Calculated properties

Tl3AsSe3 (R3m) / DFT (r2SCAN) (remark: doubtful) / mean electronic relative permittivity: 9.582 / long-wavelength refractive index (mean over directions): 3.095; vs experimental value: refractive index 3.15 (single crystal, at 3390 nm, light polarised perpendicular to [100])
CdMnTe2 (I-42d) / DFT (PBEsol) (remark: not the ground state) / largest spin moment on one atom: 4.231 μB / energy relative to the Pmn21 structure: -9.34 meV/atom
cubic Ga16Os7Eu6 (Fm-3m, No. 225) / PBE+U / magnetic moment: 1.47 μB per atom
In2GeSiO7 (Cm), +3% biaxial strain in the (001) plane / HSE06@PBE / calculated band gap: 3.97 eV
cubic FeCu6GeS8 (F-43m, No. 216), P = 10 GPa / DFT (PBEsol) / magnetic moment: 0.08 μB per atom
RuCuAl (F-43m), +3% biaxial strain in the (111) plane, other dimensions held / vdW-DF2 / lowest optical phonon at the zone centre (negative if imaginary): 147.5 cm⁻¹
zinc-blende Si0.5Ge0.5 / PET-OMAD-S (machine-learned potential) / volume: 21.2 Å³ per atom
tetragonal CuBiSeO (P4/nmm, No. 129), -3% isotropic strain within the (110) plane / DFT (LDA) (remark: doubtful: the gap is so narrow that the bands may be inverted) / electron effective mass: 0.15 electron masses
trigonal cadmium sulfide (P3m1, No. 156) / DFT (PBEsol) / electron effective mass: 0.11 electron masses; vs experimental value: CdS (P63mc): electron mass 0.2 m_e (0 K)
tin disulfide, isolated sheet, under an in-plane biaxial strain of +1.5% / PET-MAD-S 1.6 (machine-learned potential) / lowest optical phonon at the zone centre (negative if imaginary): 189.5 cm⁻¹
trigonal ordered In0.5Ga0.5P0.5Sb0.5 (P3m1, No. 156) / DFT (LDA) / density of states within about 0.2 eV of the Fermi level: 0.175 states/eV per atom
cubic tungsten trioxide (Pm-3m, No. 221) / MACE-MPA-0 (machine-learned potential) / elastic Debye temperature: 559.1 K; vs experimental value: WO3 (phase not stated): Debye temperature 380 K (1 to 55 K, calorimetric, heat capacity)
monoclinic ZnCd2S3 (C2, No. 5), +1% isotropic strain within the (001) plane / Stillinger-Weber (force field) / volume: 23.4 Å³ per atom
NiClI, isolated sheet / DFT (PBEsol) / largest spin moment on one atom: 1.265 μB
tetragonal Co2NiNb (P4/mmm, No. 123) / PET-OMat-S (machine-learned potential) (remark: without LO-TO splitting) / highest zone-center phonon: 247 cm⁻¹
cubic ordered Si0.5Sn0.5 (Fm-3m, No. 225) / DFT (PBEsol) / density of states within about 0.2 eV of the Fermi level: 0.519 states/eV per atom / mean Fermi velocity: 12.89 10⁵ m/s / shear modulus (Hill average): 23.36 GPa / Young's modulus (Hill average): 63.49 GPa / energy relative to the R-3m structure: 44.73 meV/atom / Poisson's ratio (Hill average): 0.359
trigonal GaScCu2O4 (P-3m1, No. 164) / SevenNet-0+D3(BJ) (machine-learned potential) (remark: without LO-TO splitting) / highest zone-center phonon: 724 cm⁻¹
rhombohedral TiCrCN (R3m, No. 160), fixed VTiCN cell / SCAN / magnetic moment: 0.61 μB per atom
hexagonal Si3P4 (P6_3/m, No. 176), P = 2 GPa / DFT (PBE) / change in volume: -2.478 %
rhombohedral yttrium cobaltite (R3c, No. 161) / SCAN / calculated band gap: 1.34 eV
fcc niobium / WC / volume: 18.1 Å³ per atom; vs experimental value: Nb (Im-3m): volume 18.07 Å³/atom (diffraction)
tetragonal Ni2BaP2 (I4/mmm, No. 139) / DFT (PBE) / lattice constant a: 3.954 Å / lattice constant c: 11.96 Å / density: 5.623 g/cm³ / mean distance to the nearest neighbour: 2.480 Å / shortest distance from Ba to its first shell of neighbours: 3.385 Å / longest distance from Ba to its first shell of neighbours: 4.073 Å; vs experimental value: a = 3.947, c = 11.82 Å
orthorhombic ZrMg2O4 (Imma, No. 74), under uniaxial strain of +3% in the [010] direction, other dimensions fixed / DFT (PBE) (remark: doubtful) / hole mass (harmonic mean over directions): 1.642 m_e
tetragonal ordered Sc0.5In0.5N (P4/mmm, No. 123) / DFT (PBE) / electron effective mass: 0.08 electron masses
hexagonal AlNbTiC (P6_3mc, No. 186) / DFT (r2SCAN) / formation energy: -0.75 eV per atom
trigonal HgMg2SeTe2 (P3m1, No. 156) / DFT (PBEsol) / elastic constant C13: 26.98 GPa / elastic constant C33: 62.31 GPa / elastic constant C44: 10.58 GPa / Poisson's ratio (Hill average): 0.355 / longitudinal speed of sound in a polycrystal: 3.347 km/s / transverse speed of sound in a polycrystal: 1.587 km/s
Sc2Ge2Se2S3 (P3m1) / LDA (VWN) / calculated band gap: 0.87 eV
orthorhombic ordered Sr0.5Ca0.5TiO3 (Cmmm, No. 65) / DFT (r2SCAN) / volume: 11.6 Å³ per atom
Cu2CrO4 (C2/c) / DFT (PBEsol) (remark: doubtful: it relaxed to a cell whose proportions differ from the given one's by over 8%) / volume: 10.0 Å³ per atom
rhombohedral RuLaBa2O6 (R-3, No. 148) / DFT (r2SCAN) / volume: 15.7 Å³ per atom; vs experimental value: RuLaBa2O6 (P-1): volume 15.59 Å³/atom (diffraction)
orthorhombic Sr3P4 (Fdd2, No. 43) / DFT (r2SCAN) / volume: 26.1 Å³ per atom; vs experimental value: volume 25.90 Å³/atom (diffraction)
trigonal ReTiW2S8 (P3m1, No. 156), under uniaxial strain of +2% in the [11-20] direction, other dimensions fixed / DFT (PBEsol) / magnetic moment: 0.03 μB per atom